First-principles data

| formula | space group | case | functional | remark | result | observed |
|---|---|---|---|---|---|---|
| Ga$_{2}$HfMoO$_{8}$ | No. 8 | - | r²SCAN | - | mean atomic volume 12.6 Å³ per atom | - |
| Hf$_{2}$GeSiO$_{8}$ | No. 82 | - | TASK | doubtful | hole effective mass (harmonic mean over directions) 1.454 m₀ | - |
| B$_{3}$N$_{2}$P | No. 155 | O$_{N}$ (site 2 of 2), site fraction 1/12 | PBE+D3 | doubtful | net μ$_{spin}$ per cell 0.346 μ_B; maximum spin magnetic moment on a single atom 0.036 μ_B | - |
| zincblende cadmium telluride | No. 216 | - | LDA | - | length of lattice vector a 6.424 Å; ρ 6.015 g/cm^3; average nearest-neighbour interatomic distance 2.781 Å; shortest nearest-neighbor distance 2.781 Å | a = 6.477 Å (cubic), density = 5.85 g/cm³ (cubic) |
| chloromagnesite (magnesium chloride) | - | free-standing 2D crystal, 3-layer | LDA | - | ionization potential 8.27 eV | - |
| AlIn$_{2}$As$_{3}$ | No. 36 | - | PBEsol | - | ΔH$_{f}$ -0.27 eV per atom | - |
| SiCO$_{4}$ | No. 3 | V$_{Si}^{0}$ (site 2 of 2), 36-site supercell | r²SCAN | - | net μ$_{spin}$ per cell 4 μ_B; maximum spin magnetic moment on a single atom 0.632 μ_B | - |
| MgZnO$_{2}$(11$\bar{2}$0) | No. 160 | 4.8 Å thick | PBEsol | - | average nearest-neighbour interatomic distance 1.893 Å; slab thickness d between the centres of the outermost atoms 3.281 Å; shortest nearest-neighbor distance 1.848 Å | - |
| Sn4Ge3C | P-43m | - | PW91 | - | DOS near E$_{F}$ (about ±0.4 eV) 0.180 states/eV per atom; excess enthalpy over a mechanical mixture of F$\bar{4}$3m SnGe and F$\bar{4}$3m SnC 145.8 meV per atom | - |
| Zn2NCl | R3m | sheet, 1 layer | HSE06 | doubtful | electron affinity (EA) 3.08 eV | - |
| 1T-hafnium diselenide | - | - | LDA (VWN) | - | calculated energy gap 0.15 eV | band gap = 1.1 eV |
| Ga$_{6}$AsP$_{2}$Sb$_{3}$(10$\bar{1}$0) | No. 157 | 12.5 Å thick | PBE | - | ionization potential 4.64 eV | - |
| AlGaO$_{3}$ | No. 2 | V$_{O}^{0}$ (4-fold site), vs. pure elements, 30 atoms/cell | rVV10 | doubtful: it includes the strain energy of another functional's geometry | formation energy 4.67 eV | - |
| Mo$_{2}$SSe$_{3}$ | No. 11 | - | HSE06@PBE | - | calculated energy gap 1.14 eV | - |
| CuPt-type InAlP$_{2}$(11$\bar{2}$0) | - | 16.2 Å thick | PBE | - | electron affinity (EA) 4.11 eV | - |
| MoPI | No. 186 | free-standing 2D crystal, 3-layer | rev-vdW-DF2 | - | DOS near E$_{F}$ (about ±0.2 eV) 0.407 states/eV per atom | - |
| Li$_{16}$BC$_{15}$ | No. 42 | - | r²SCAN | - | maximum spin magnetic moment on a single atom 0.371 μ_B | - |
| L10 CoPt | - | - | PBE | - | mean atomic volume 13.5 Å³ per atom | volume = 13.34 Å³/atom (diffraction) |
| tantalum nitride(10$\bar{1}$0) | No. 194 | 10.1 Å thick | PBE | - | DOS near E$_{F}$ (about ±0.2 eV) 0.293 states/eV per atom | - |
| Cd2Al5 | I4/mmm | Ag substituting for Cd, 1 in 10 | r²SCAN | doubtful: it includes the strain energy of another functional's geometry | substitution energy E$_{sub}$ -0.33 eV | - |
| GeSi$_{2}$C$_{2}$Sn | No. 156 | O$_{i}^{0}$, 24-site supercell | PBE | - | DOS near E$_{F}$ (about ±0.4 eV) 0.090 states/eV per atom | - |
| InGaNAs | P3m1 | (11-20) surface, 5.6 Å film | PBE | - | ionization potential 5.07 eV | - |
| CoRhAg$_{2}$Cu$_{4}$ | No. 129 | - | LDA | - | DOS near E$_{F}$ (about ±0.4 eV) 0.885 states/eV per atom; spin polarisation of the electronic states near the Fermi level -49.11 %; maximum spin magnetic moment on a single atom 1.419 μ_B | - |
| HfNi2Si2 | I4/mmm | (100) surface, 5.6 Å film | PET-OMAD-S (machine-learned potential) | - | surface energy per unit area 2.27 J m-2 | - |